First-principles data

According to sX-LDA, BaSrLaTaO6 (#8) (+3% [001] uniaxial strain) has a calculated minimum vertical band gap of 4.924 eV.
According to GW (G0W0 from HSE06), Sn2SBr2 (#166) has a calculated minimum vertical band gap of 1.510 eV.
At the HSE level, BaSrO4 (#12) (under 8 GPa pressure) shows a calculated minimum vertical band gap of 4.152 eV and a median optical transition energy of 11.92 eV.
According to r²SCAN, InGaN2 (#164) has a calculated minimum vertical band gap of 0.989 eV. Experimentally, In0.5Ga0.5N (alloy, wurtzite, P63mc) has a band gap of 1.75 eV (film, 295 K, optical absorption).
At the SG4 level, C2H8CdI2N4Se2 (P21/c) (on the lattice of C2H8CdI2N4S2) shows a calculated minimum vertical band gap of 2.997 eV.
At the HSE level, C8H26Al2N4 (#2) shows a calculated minimum vertical band gap of 5.136 eV and a hole eff. mass (directional harmonic avg.) of 2.817 m₀.
At the HSE06+D3 level, C7H6P2 (#4) shows a calculated minimum vertical band gap of 3.245 eV.
At the B3PW91 level, GaS (gallium(II) sulfide) (#166) (+2.4% [11-20] uniaxial strain) shows a calculated minimum vertical band gap of 2.699 eV. In experiments on GaS (3-layer polytype, R-3m), the band gap is 2.55 eV (film, room-temperature photoluminescence).
At the HSE level, Bi2SbS2 (#12) (+4.5% (001) biaxial strain, out-of-plane dimension fixed) shows a calculated minimum vertical band gap of 0.928 eV, a total energy per atom referenced to zero strain of 17.48 meV per atom and a mean in-plane stress σ_∥ (positive = tensile) of 2.139 GPa.
According to HSE, Cs3InF4 (#160) has a calculated minimum vertical band gap of 4.533 eV and a hole eff. mass (directional harmonic avg.) of 3.161 m₀.
At the HSE level, Tl3ClBr2 (#164) shows a calculated minimum vertical band gap of 3.066 eV, an isotropic shear modulus μ (Hill approximation) of 6.58 GPa, a Young's modulus (Voigt–Reuss–Hill average) of 17.50 GPa, a C11 of 25.52 GPa, a C12 of 11.34 GPa and a C13 of 14.54 GPa.
According to HSE06+D3(BJ), SNF (#114) has a calculated minimum vertical band gap of 5.022 eV and a median optical transition energy of 10.80 eV.
According to BLYP, chalcopyrite CdSiAs2 (I-42d) has a calculated minimum vertical band gap of 0.616 eV. Experiment gives it a band gap of 1.55 eV (chalcopyrite, at Γ).
According to LAK, CaSiN2 (calcium silicon nitride) (#122) has a calculated minimum vertical band gap of 4.818 eV. Experiment gives CaSiN2 (Pbca) an optical gap of 4.5 eV (at an unstated temperature, by diffuse reflectance).
At the r²SCAN level, Sc2STe2 (Cm) shows a calculated minimum vertical band gap of 0.352 eV.
At the PBE0 level, SnSi3S8 (#5) shows a calculated minimum vertical band gap of 4.275 eV.
According to DFT-LDA, HgSe (mercuric selenide) (#154) has a calculated minimum vertical band gap of 1.190 eV. Measurements on HgSe (F-43m) find a band gap of 0.0 eV (zero-gap material).
According to r2SCAN+D3(BJ), GaAl2Se3 (#12) (cell parameters taken from GaAl2Te3) has a calculated minimum vertical band gap of 1.461 eV.
According to DFT-LDA, LiNbCoAl (F-43m) (-1.6% uniaxial strain along [110]) has a calculated minimum vertical band gap of 0.842 eV.
At the HSE06+D3 level, C38H22 (#14) (under 2 GPa pressure) shows a calculated minimum vertical band gap of 1.964 eV.
At the HSE level, double perovskite tricalcium tungstate (+1.5% (100) biaxial strain, out-of-plane dimension fixed) shows a calculated minimum vertical band gap of 4.908 eV, a total energy per atom referenced to zero strain of 4.930 meV per atom and a mean in-plane stress σ_∥ (positive = tensile) of 4.298 GPa.
According to r²SCAN, MgZn3S2TeSe (Pm) has a calculated minimum vertical band gap of 1.678 eV.
At the HISS level, C7H5NS5 (P-1) (-0.5% uniaxial strain along [100]) shows a calculated minimum vertical band gap of 2.146 eV.
According to mTASK, SrTeWO6 (P3) has a calculated minimum vertical band gap of 4.057 eV.
According to HSE, PbCdSTe (#160) (under 0.5 GPa pressure) has a calculated minimum vertical band gap of 1.194 eV.
According to HSE, NaSbSeTe (#160) has a calculated minimum vertical band gap of 1.716 eV.
At the HSE level, Mg3TeSe2 (#71) (-2% isotropic strain within the (010) plane) shows a calculated minimum vertical band gap of 1.669 eV, a hole eff. mass (directional harmonic avg.) of 0.420 m₀, a total energy per atom referenced to zero strain of 7.785 meV per atom and a mean in-plane stress σ_∥ (positive = tensile) of -2.914 GPa.
According to GW (G0W0 from PBE), HgCl2 (mercury(II) chloride) (#62) (+4.5% isotropic strain within the (100) plane) has a calculated minimum vertical band gap of 5.431 eV. In experiments on unstrained HgCl2 (Pnma), the band gap is 4.4 eV.
At the vdW-DF-cx level, Sr2SnSb2 (#36) (remark: doubtful: the gap is so narrow that the bands may be crossed or inverted) shows a calculated minimum vertical band gap of 0.496 eV.
At the WC level, Rb2MgCdF6 (#225) (+1% isotropic strain within the (001) plane) shows a calculated minimum vertical band gap of 4.899 eV.
At the DFT-LDA level, SnGeSeTe (#160) (+2% [0001] uniaxial strain) (remark: doubtful: the k-points may have missed a band edge, or a crossing of bands) shows a calculated minimum vertical band gap of 0.356 eV.
According to rMS-RPBEl, KNaSrCaBr6 (#146) has a calculated minimum vertical band gap of 5.534 eV.